## V<sub>2</sub>SrO<sub>6</sub> [No. 12]
r²SCAN results
calculated VBM–CBM gap: 2.68 eV

## B<sub>3</sub>AlNP<sub>3</sub> [No. 38]
evGW0@r2SCAN results
calculated VBM–CBM gap: 1.39 eV

## (100)-oriented Cu<sub>2</sub>LaP<sub>2</sub> surface [No. 139], t<sub>film</sub> = 11.6 Å
r²SCAN results
calculated VBM–CBM gap: 0.00 eV

## (001)-oriented RhScAs surface [No. 62], t<sub>film</sub> = 7.5 Å
SG4 results
calculated VBM–CBM gap: 0.00 eV

## ordered W<sub>0.75</sub>Mo<sub>0.25</sub>S<sub>2</sub> [No. 6], sheet, number of layers: 1
r2SCAN+rVV10 results
calculated VBM–CBM gap: 1.90 eV
expt.: W0.75Mo0.25S2 (alloy, P63/mmc): optical gap = 1.9 eV (1 layer, reflectance contrast at room temperature)

## Al<sub>3</sub>AgY<sub>4</sub>, (110) film, thickness ~10 Å, Ga replacing the outermost Al atoms
r²SCAN results
calculated VBM–CBM gap: 0.00 eV

## Hf4NbZn5 [P4/mmm], (101) surface, 13.0 Å film
GGA-PBEsol results
calculated VBM–CBM gap: 0.00 eV

## Sr4SbBr5 [C2/m], (010) surface, 6.9 Å film
HISS results
calculated VBM–CBM gap: 0.99 eV

## (010)-oriented Pt<sub>5</sub>W surface [No. 65], t<sub>film</sub> = 5.9 Å
r2SCAN+SOC results
calculated VBM–CBM gap: 0.00 eV

## Sc2Ni2Si [Immm], (100) surface, 5.8 Å film
HSE results
calculated VBM–CBM gap: 0.00 eV

## (100)-oriented ordered ZnS<sub>0.8</sub>Te<sub>0.2</sub> surface [No. 82], t<sub>film</sub> = 8.7 Å
HSE results
calculated VBM–CBM gap: 2.65 eV

## WSe<sub>3</sub>O<sub>12</sub> [No. 148]
HSE results
calculated VBM–CBM gap: 2.49 eV

## (100)-oriented Ag<sub>3</sub>Hf surface [No. 129], t<sub>film</sub> = 6.4 Å
SG4 results
calculated VBM–CBM gap: 0.00 eV

## Ti2InGa [P4/mmm]
PBEsol+DMFT results
calculated VBM–CBM gap: 0.00 eV

## (110)-oriented ThSi2-type YSi<sub>2</sub> surface, t<sub>film</sub> = 11.1 Å
HSE results
calculated VBM–CBM gap: 0.00 eV
expt.: bulk YSi2 (phase not stated): band gap = 0 eV (metallic, no gap)

## Ca2Zn3Al [Cm]
SOGGA results
calculated VBM–CBM gap: 0.00 eV

## AlCuLaSi<sub>2</sub> [No. 119]
r²SCAN results
calculated VBM–CBM gap: 0.00 eV

## Re<sub>5</sub>Ta<sub>2</sub> [No. 12]
HSE results
calculated VBM–CBM gap: 0.00 eV

## AlPd, (110) film, thickness ~10 Å, In replacing the outermost Al atoms
HSE results
calculated VBM–CBM gap: 0.00 eV

## HfTeHI [R3m]
GW (G0W0 from PBEsol) results
calculated VBM–CBM gap: 2.04 eV

## Rb2TiF5 [Immm], (010) surface, 9.5 Å film
HSE results
remark: doubtful
calculated VBM–CBM gap: 0.44 eV

## Rb2NiH4 [I4/mmm], (100) surface, 11.7 Å film
HSE results
calculated VBM–CBM gap: 2.84 eV

## GaInBa<sub>2</sub>O<sub>5</sub> [No. 8]
HSE results
calculated VBM–CBM gap: 3.54 eV

## Ti<sub>4</sub>Cd<sub>3</sub>MgN<sub>8</sub> [No. 1]
SCAN results
calculated VBM–CBM gap: 2.57 eV